Computed values

TiP2O6F2 [P-3, no. 147] | DFT-r2SCAN | theoretical smallest direct gap: 3.655 eV
Mn2V3Pt2Ni3 [P4/mmm, no. 123] | PET-OMat-S (machine-learned potential) | shear modulus (Hill average): 89.41 GPa | Young's modulus (Hill average): 230.5 GPa | elastic constant C11: 304.2 GPa | elastic constant C12: 53.27 GPa | elastic constant C13: 157.9 GPa | elastic constant C33: 340.3 GPa
Ga2Si2O7 [C2/m, no. 12] | DFT-HSE06 | theoretical smallest direct gap: 5.596 eV
BaW7O9 [P4/mmm, no. 123] | BEEF-vdW | density of states within about 0.4 eV of the Fermi level: 0.565 states/eV per atom
Bi2WO6 (bismuth tungstate) [Aea2, no. 41], under biaxial strain of -1% in the (100) plane | DFT-HSE06 | lattice constant a: 5.514 Å | lattice constant b: 16.52 Å | lattice constant c: 5.488 Å | density: 9.269 g/cm³ | mean distance to the nearest neighbour: 1.966 Å | shortest distance from O to its first shell of neighbours: 1.783 Å; vs measured: Bi2WO6 (Aea2): a = 5.461 Å (nanostructure, powder XRD, on the paper's own axes); unstrained Bi2WO6 (Pca21): density 9.5 g/cm³
KSeO4 [P-1, no. 2] | vdW-DF2 | theoretical band gap: 3.40 eV
Sr2LuBiO6 [C2/m, no. 12] | DFT-HSE06 | shortest distance from Lu to its first shell of neighbours: 2.194 Å | longest distance from Lu to its first shell of neighbours: 2.214 Å
Ni4In2SnSb [Pm, no. 6] | MACE-MPA-0 (machine-learned potential) | volume: 16.5 Å³ per atom
WPd9Au2 [I4/mmm, no. 139] | MACE-MPA-0 (machine-learned potential) | volume: 15.8 Å³ per atom
SrCaPdNiAs4 [P1], +0.5% uniaxial strain along [100] | DFT-r2SCAN | volume: 20.5 Å³ per atom
Ba2BiTaO6 [Pmm2, no. 25] | DFT-PBEsol (remark: doubtful) | hole mass (harmonic mean over directions): 1.102 m_e
Mg2PN3 [Cmc21] | DFT-HSE06 | theoretical smallest direct gap: 5.846 eV
stibnite Sb2S3 [Pnma] | r2SCAN+rVV10 | theoretical band gap: 1.47 eV; vs measured: band gap 1.72 eV (stibnite)
In3Al3N4As2 [P3m1, no. 156] | DFT-HSE06 | theoretical band gap: 0.00 eV
Mg3Nb6O11 [P-3m1, no. 164], under biaxial strain of -0.75% in the (0001) plane | DFT-PBEsol | energy relative to the unstrained cell: 1.693 meV/atom | mean in-plane stress, positive in tension: -2.811 GPa
TaNb2 [Fd-3m, no. 227] | WC | formation energy: 0.12 eV per atom
Eu2Co3Ge5 [Ibam, no. 72] | PBE+U | formation energy: -0.40 eV per atom
RbKZnS [F-43m, no. 216] | RPA@r2SCAN (remark: doubtful: it includes the strain energy of another functional's geometry) | formation energy: -0.69 eV per atom
Ir2Co7Ni [P3m1, no. 156] | PET-OMat-S (machine-learned potential) | elastic constant C44: 87.89 GPa | Poisson's ratio (Hill average): 0.272 | longitudinal speed of sound in a polycrystal: 5.319 km/s | transverse speed of sound in a polycrystal: 2.979 km/s | elastic Debye temperature: 432.9 K
La3Mg4Sc [P4/mmm] | DFT-r2SCAN | formation energy: -0.09 eV per atom
RuPd3Co2Si3 [Amm2, no. 38] | BEEF-vdW | magnetic moment: 0.25 μB per atom
Sn3SeTe2 [P-3m1, no. 164], P-3m1-type order, 17% pairs of dissimilar atoms | DFT-r2SCAN | formation energy: -0.30 eV per atom
YGaO3 [Pm-3m] | MACE-MPA-0 (machine-learned potential) (remark: without LO-TO splitting) | highest zone-center phonon: 700 cm⁻¹
Cu2CrSe4 [I-42m, no. 121], uniaxially strained by +2% along [001], zero transverse strain | r2SCANh | theoretical smallest direct gap: 0.990 eV
Si5C [P2/m], -2.25% biaxial strain in the (001) plane, other dimensions held | DFT-r2SCAN | mean distance to the nearest neighbour: 2.062 Å | shortest distance from C to its first shell of neighbours: 1.622 Å | longest distance from C to its first shell of neighbours: 1.622 Å
Hf2VNiSi4 [Pmm2, no. 25], in the Hf2TiNiSi4 lattice | MS-PBEl | density of states within about 0.2 eV of the Fermi level: 0.569 states/eV per atom
TaO2 (tantalum dioxide) [I4_1/a, no. 88] | DFT-HSE06 (remark: without LO-TO splitting) | highest zone-center phonon: 838 cm⁻¹
Kr (krypton) [P6_3/mmc, no. 194], at 8 gigapascals | rev-vdW-DF2 | hole mass (harmonic mean over directions): 1.036 m_e
InGaO3 [Cmc2_1, no. 36] | HSE06+D3 | volume: 12.7 Å³ per atom; vs measured: InGaO3 (P63/mmc): volume 11.42 Å³/atom (diffraction)
ZrNbMn2 [P4/mmm] | DFT-PBEsol | density of states within about 0.2 eV of the Fermi level: 0.821 states/eV per atom | spin polarisation near the Fermi level: -19.03 % | largest spin moment on one atom: 0.284 μB
LaIr2Zn2 [I4/mmm] | DFT-r2SCAN | density: 11.45 g/cm³ | mean distance to the nearest neighbour: 2.650 Å | lattice constant a: 4.184 Å | lattice constant c: 10.83 Å | mean distance from the Ir site to its 5 nearest neighbours: 2.541 Å
cubic LuCu5, in the UCu5 lattice | DFT-PBEsol | density of states within about 0.2 eV of the Fermi level: 0.549 states/eV per atom